Experiment gives CaF2 (Fm-3m) a band gap of 12.0 eV (approximate value). When CaF2 [Fm-3m] is calculated with r²SCAN, the calculated electronic band gap is 8.04 eV.
We ran r²SCAN on a (10-13)-oriented surface of hexagonal MnCuGa [P63/mmc, No. 194] and found that its E_surf is 1.39 J/m^2.
When tetragonal Fe5Co4 [I4/mmm, No. 139] is calculated with r²SCAN, the V/N is 11.5 Å^3/atom.
We ran r²SCAN on orthorhombic TmRuSn2 [Cmcm, No. 63] and found that its incompressibility is 112 GPa.
When the (100) surface of YP5 [P21/m] is calculated with r²SCAN (remark: may be polar), the E_surf is 1.25 J/m^2.
We ran GGA-PBEsol on the (100) surface of CaPt4Ga2 [P42/mnm] and found that its E_vac − EF is 3.75 eV.
Experiment gives Zn0.8Mg0.2O (P63mc) an electron affinity of 3.7 eV (film, UPS and UV-vis Tauc gap). When a (10-10)-oriented surface of trigonal MgZn4O5 [P3m1, No. 156] is calculated with r²SCAN+rVV10 (remark: from the mean of two faces 0.6 eV apart), the semilocal electron affinity χ = E_vac − EC is 4.49 eV and the VBM depth below vacuum (semi-local functional) is 5.91 eV.
When γ-TaON is calculated with r²SCAN, the volumetric mass density is 8.68 g/cm3, the E_compound − E_competing phases is 44 meV per atom and the atomization energy per atom is 7.30 eV atom⁻¹.
When rhombohedral BiAlO3 [R3c, No. 161] is calculated with G0W0 from r²SCAN, before the exciton, the calculated QP gap Eg (G₀W₀, no e–h interaction) is 4.37 eV.
We ran GGA-PBEsol on orthorhombic Ti5Sb3 [Pnma, No. 62] and found that its magnetic moment is 0.00 μ_B/atom.
We ran r²SCAN+D4 on orthorhombic NbSeS [Pnma, No. 62] and found that its E_form is -1.12 eV atom⁻¹.
When sinhalite (MgAlBO4) is calculated with r²SCAN, the magnetic moment is 0.00 μ_B/atom.
We ran r²SCAN on Y2Ir3Al5 [Ibam] and found that its volumetric mass density is 8.29 g/cm3, its E_compound − E_competing phases is 42 meV per atom, its atomization energy per atom is 5.70 eV atom⁻¹ and its Fermi-level density of states is 0.42 per eV per atom.
In experiments on BaTi4O9 (Pmmn), the band gap is 3.7 eV. We ran HSE on orthorhombic BaTi4O9 [Pmmn, No. 59] and found that its calculated minimum vertical gap between the valence and conduction bands is 4.69 eV and its calculated Eg (with SOC) is 4.43 eV.
We ran RPBE on the (110) surface of chalcopyrite LiInSe2 [I-42d] (remark: relaxed again to a volume 10% larger than its try's) and found that its Ead of C using RPBE is 5.07 eV.
When tetragonal Pd8Bi [I4/mmm, No. 139] is calculated with r²SCAN, the volumetric mass density is 12.35 g/cm3, the E_compound − E_competing phases is 4 meV per atom, the atomization energy per atom is 4.03 eV atom⁻¹ and the Fermi-level density of states is 1.02 per eV per atom.
We ran r²SCAN on a (010)-oriented surface of orthorhombic CeCu4Al [Cmmm, No. 65] and found that its E_surf is 1.35 J/m^2.
We ran GGA-PBEsol on rhombohedral ScHf4N5 [R-3m, No. 166] and found that its modulus of rigidity is 171 GPa and its E is 423 GPa.
When Ca4Hg3Sb [I4/mmm] is calculated with r²SCAN, the E_form is -0.76 eV atom⁻¹.
When monoclinic Zr5N3 [C2/c, No. 15] is calculated with r²SCAN, the magnetic moment is 0.00 μ_B/atom.
We ran r²SCAN on the (001) surface of CoGeTe [Pbca] (no spin) and found that its E_surf is 0.76 J/m^2.
When La2InO2 [I4/mmm] is calculated with r²SCAN+rVV10, the magnetic moment is 0.00 μ_B/atom.
We ran r²SCAN+rVV10 on rhombohedral Bi2TeS2 [R3m, No. 160] and found that its modulus of rigidity is 21 GPa and its E is 52 GPa.
When PtGaSe [Pca21] is calculated with r²SCAN, the E_form is -0.47 eV atom⁻¹.